Computed values

Mg2Zn5STe6 (space group R3m) was studied in PBEsol (remark: without LO-TO splitting), where its highest phonon wavenumber at q = 0 (without LO–TO splitting) equals 366 cm-1.

Within HSE06, S1 Se1 Te2 Zn4 (space group Cm) (-1.5% [010] uniaxial strain) (remark: without LO-TO splitting) is found to have a highest phonon wavenumber at q = 0 (without LO–TO splitting) of 294 cm-1.

Within rVV10, C4 Fe1 O4 (space group Ibam) (remark: without LO-TO splitting) is found to have a highest phonon wavenumber at q = 0 (without LO–TO splitting) of 2088 cm-1.

Within PBEsol, Ga1 Hf4 Pd1 (space group I422) (remark: without LO-TO splitting) is found to have a highest phonon wavenumber at q = 0 (without LO–TO splitting) of 253 cm-1.

Within PBEsol, zinc telluride (ZnTe) (+3% shear deformation between [001] and [110]) (remark: without LO-TO splitting) is found to have a highest phonon wavenumber at q = 0 (without LO–TO splitting) of 188 cm-1. When unstrained ZnTe (zinc blende, F-43m) is measured, the highest zone-centre phonon is 177 cm⁻¹ (single crystal, 300 K, off-resonance Raman).

Cd4 Mg1 S5 (space group R3m) was studied in HSE06 (remark: without LO-TO splitting), where its highest phonon wavenumber at q = 0 (without LO–TO splitting) equals 372 cm-1.

Within r2SCAN, Au2 Mg1 Sc1 Y1 (space group I-4m2) (remark: without LO-TO splitting) is found to have a highest phonon wavenumber at q = 0 (without LO–TO splitting) of 322 cm-1.

Br8 Mg1 Pb2 Zn1 (space group C2/m) was studied in PET-MAD-S 1.6+D3(BJ) (machine-learned potential) (remark: without LO-TO splitting), where its highest phonon wavenumber at q = 0 (without LO–TO splitting) equals 228 cm-1.

Within MACE-MPA-0 (machine-learned potential), cobalt monosilicide (CoSi) (space group Immm) (remark: without LO-TO splitting) is found to have a highest phonon wavenumber at q = 0 (without LO–TO splitting) of 420 cm-1. Experimentally, CoSi (P213) has a highest zone-centre phonon of 420 cm⁻¹ (single crystal, infrared reflectivity).

Fe4 Pt5 (space group I4/mmm) was studied in MACE-MPA-0 (machine-learned potential) (remark: without LO-TO splitting), where its highest phonon wavenumber at q = 0 (without LO–TO splitting) equals 215 cm-1.

Ir7 Ni1 Ta4 (space group C2/m) (biaxial ε∥ = +2%, (001) plane) was studied in r2SCAN (remark: without LO-TO splitting), where its highest phonon wavenumber at q = 0 (without LO–TO splitting) equals 196 cm-1.

HfSe3 (space group P21/m) was studied in rVV10 (remark: doubtful: the smearing may have much effect on the result; without LO-TO splitting), where its highest phonon wavenumber at q = 0 (without LO–TO splitting) equals 259 cm-1. When it is measured, the highest zone-centre phonon is 295 cm⁻¹ (298 K, Ag mode, Raman).

Within r2SCAN, Cl6 K1 Mg1 P1 (space group P312) (biaxial ε∥ = +2.4%, (10-10) plane) (remark: without LO-TO splitting) is found to have a highest phonon wavenumber at q = 0 (without LO–TO splitting) of 368 cm-1.

Within MACE-MPA-0 (machine-learned potential), Ag1 Li1 Se3 Si1 Te1 Zn1 (space group P1) (remark: without LO-TO splitting) is found to have a highest phonon wavenumber at q = 0 (without LO–TO splitting) of 369 cm-1.

Cu5 Mg1 (space group Cmmm) (at the lattice parameters of MgNi5) was studied in MACE-MPA-0 (machine-learned potential) (remark: without LO-TO splitting), where its highest phonon wavenumber at q = 0 (without LO–TO splitting) equals 345 cm-1.

Within r2SCAN, Ag3 As2 O8 Sc1 (space group C2/m) (remark: without LO-TO splitting) is found to have a highest phonon wavenumber at q = 0 (without LO–TO splitting) of 855 cm-1.

lithium rubidium molybdate (RbLiMoO4) (space group I-4) was studied in r2SCAN+D3(BJ)-ATM (remark: without LO-TO splitting), where its highest phonon wavenumber at q = 0 (without LO–TO splitting) equals 932 cm-1.

Sn1 Zn2 Zr2 (space group Cmmm) was studied in HSE06 (remark: without LO-TO splitting), where its highest phonon wavenumber at q = 0 (without LO–TO splitting) equals 254 cm-1.

alpha-Cr2Zr was studied in r2SCAN (remark: without LO-TO splitting), where its highest phonon wavenumber at q = 0 (without LO–TO splitting) equals 329 cm-1.

Within r2SCAN, Ge4SSeTe2 (space group R3m) (at 1.5 GPa) (remark: without LO-TO splitting) is found to have a highest phonon wavenumber at q = 0 (without LO–TO splitting) of 239 cm-1.

1T-TaSe2 (space group P-3m1) (-1.6% uniaxial strain along [11-20]) was studied in HSE06+D3(BJ) (remark: without LO-TO splitting), where its highest phonon wavenumber at q = 0 (without LO–TO splitting) equals 291 cm-1.

Within HSE06, As1 Ga3 N2 (space group P3m1) (remark: without LO-TO splitting) is found to have a highest phonon wavenumber at q = 0 (without LO–TO splitting) of 649 cm-1.

titanium(IV) fluoride (TiF4) (space group Fdd2) was studied in PBEsol (remark: without LO-TO splitting), where its highest phonon wavenumber at q = 0 (without LO–TO splitting) equals 745 cm-1.

Within HSE06, Ca2Ag2Al (space group Immm) (remark: without LO-TO splitting) is found to have a highest phonon wavenumber at q = 0 (without LO–TO splitting) of 247 cm-1.